Computed values

r2SCAN+D3(BJ) gives orthorhombic SiS2 (Ibam) (+3% uniaxial strain parallel to [100]) an atomic volume of 24.4 Å³/atom. In the lab, unstrained SiS2 (Ibam) shows a volume of 24.65 Å³/atom (diffraction).
r2SCAN meta-GGA gives tetragonal Mg2CdZnO4 (P-4m2) (+1% uniaxial strain parallel to [001]) an atomic volume of 12.8 Å³/atom.
r2SCAN meta-GGA predicts that monoclinic Y4Zr3TaAs4 (C2/m) has an atomic volume of 21.7 Å³/atom.
AM05 gives trigonal GaB2NP2 (P3m1) an atomic volume of 11.8 Å³/atom.
DFT (PBEsol) gives orthorhombic PtAu2Cu (Cmmm) an atomic volume of 15.2 Å³/atom.
r2SCAN meta-GGA predicts that fergusonite LaNbO4 (C2/c) has an atomic volume of 14.0 Å³/atom. As measured, LaNbO4 (C2/c) has a volume of 13.85 Å³/atom (diffraction).
PET-OMat-S (machine-learned potential) predicts that cubic MgScCo4 (F-43m) has an atomic volume of 13.5 Å³/atom.
vdW-DF2 gives Ge2LaNbO6 (R3) (remark: doubtful: it relaxed to a cell whose proportions differ from the given one's by over 8%) an atomic volume of 16.0 Å³/atom.
DFT (PBEsol) predicts that tetragonal Zr2SiGeO8 (I-4m2) has an atomic volume of 11.3 Å³/atom.
r2SCAN+D3(BJ)-ATM gives tetragonal Li2BeSiTe4 (I-4) (external pressure of 6 GPa) an atomic volume of 23.7 Å³/atom.
optPBE-vdW predicts that Be2ZnCdTe4 (Pm) has an atomic volume of 27.7 Å³/atom.
PET-MAD-S 1.6 (machine-learned potential) predicts that tetragonal Zr2InAl (P4/mmm) ((100) in-plane biaxial strain of -1%) has an atomic volume of 20.3 Å³/atom.